Computed values

Calculations on C20H10F6 (space group C2/c, no. 15) with r2SCAN+rVV10 yield an n-type DOS effective mass of 9.4 m_0, an effective density of states in the conduction band at 300 K of 7.3e+20 per cm³, an energy of the next conduction band above the lowest one of 0.00 eV, a mh of 6.5 m_0, a density of states effective mass of holes of 6.1 m_0 and an effective density of states at the valence band edge at 300 K of 3.7e+20 per cm³.
With r²SCAN, we obtain for BeP2O6 (space group P21/c) an electric field gradient Vzz at Be of 0.051 ×10²¹ V/m², an electric field gradient asymmetry η at the beryllium nucleus of 0.99, an absolute value of the nuclear quadrupole coupling constant of beryllium of 0.065 MHz and a max. NQR freq. (Be) of 0.037 MHz.
With r²SCAN, we obtain for Cu4Au4Ge (space group I4/mmm, no. 139) an enthalpy of formation of 0.1 eV atom⁻¹.
With r²SCAN, we obtain for TiNbSnB (space group P-6m2, no. 187) a free-carrier plasma frequency of 3.50 eV, a square root of the mean-square Fermi velocity of 4.68 ×10⁵ m/s, a product of electrical resistivity ρ and carrier mean free path λ of 21.4 ×10⁻¹⁶ Ω m², a minimum plasma frequency of 1.89 eV, a highest plasma frequency ωp in any direction of 4.08 eV and a ρλ along the most favorable axis of 16.0 ×10⁻¹⁶ Ω m².
With r²SCAN, we obtain for Ca4PtIn (space group C2/c, no. 15) a Ca 3d projected DOS at the Fermi level (states/eV per Ca atom) of 0.46, a Pt 5d projected DOS at the Fermi level (states/eV per Pt atom) of 0.086, an In 5s projected DOS at the Fermi level (states/eV per In atom) of 0.023 and an In 5p projected DOS at the Fermi level (states/eV per In atom) of 0.77.
Calculations on Sr2WO5 (space group Pnma) with HSE yield a computed band gap Eg of 4.4 eV. Experimentally, Sr2WO5 (Pna21) has a band gap of 4.0 eV (powder, UV-vis diffuse reflectance).
With HSE, we obtain for NaSm(SeO3)(SeO4) (space group P2_1/c, no. 14) (remark: 4f levels left out) a computed band gap Eg of 5.4 eV.
With r²SCAN, we obtain for Na2YReN4 (space group I212121) a hull distance of 38 meV atom⁻¹, an energy of cohesion of 4.90 eV atom⁻¹, a ρ of 5.44 g/cm³ and a ΔHf (incl. SOC) of -0.768 eV atom⁻¹.
Calculations on Mo2Co6P3 (space group Pmmn, no. 59) with r²SCAN yield a ρ × λ (worst axis) of 38.0 ×10⁻¹⁶ Ω m² and a spin polarization P of the electric current of 4 %.
Calculations on Ag4SeF (space group P2_1/m, no. 11) with r²SCAN yield a reflectivity for light of wavelength 450 nm of 30 %, a reflectivity for light of wavelength 550 nm of 31 %, a reflectivity for light of wavelength 633 nm of 33 % and a reflectivity for light of wavelength 650 nm of 33 %.
Calculations on TiTaPd (space group P4/nmm, no. 129) with r²SCAN yield a Ti 3d orbital occupancy per atom of 2.9, a centroid of the occupied Ti 3d PDOS (EF = 0) of -1.40 eV, a Ta 5d orbital occupancy per atom of 4.0, a centroid of the occupied Ta 5d PDOS (EF = 0) of -2.16 eV, a Pd 4d orbital occupancy per atom of 9.2 and a centroid of the occupied Pd 4d PDOS (EF = 0) of -3.80 eV.
Calculations on V12IrAl3 (space group Pmmm, no. 47) with r²SCAN yield a DOS at the Fermi level of 1.17 per eV per atom.
With r2SCAN+U, we obtain for KHg2Np3Cl12 (space group C2/m, no. 12) a K 3p orbital occupancy per atom of 6.0, an occupied K 3p band centre relative to the VBM of -12.85 eV, a Hg 5d orbital occupancy per atom of 10, an occupied Hg 5d band centre relative to the VBM of -4.19 eV, a Np 6d orbital occupancy per atom of 1.9 and a Np 5f orbital occupancy per atom of 3.9.
With r2SCAN+rVV10, we obtain for C30H32N2 (space group P-1, no. 2) a volume per atom of 9 Å³ per atom.
With r²SCAN, we obtain for Sr(BF4)3 (space group P6_3/m, no. 176) an enthalpy of formation of -3.1 eV atom⁻¹.
Calculations on Cs2KF3 (space group Immm, no. 71) with r²SCAN yield a hull distance of 24 meV atom⁻¹, an energy of cohesion of 3.66 eV atom⁻¹ and a ρ of 4.11 g/cm³.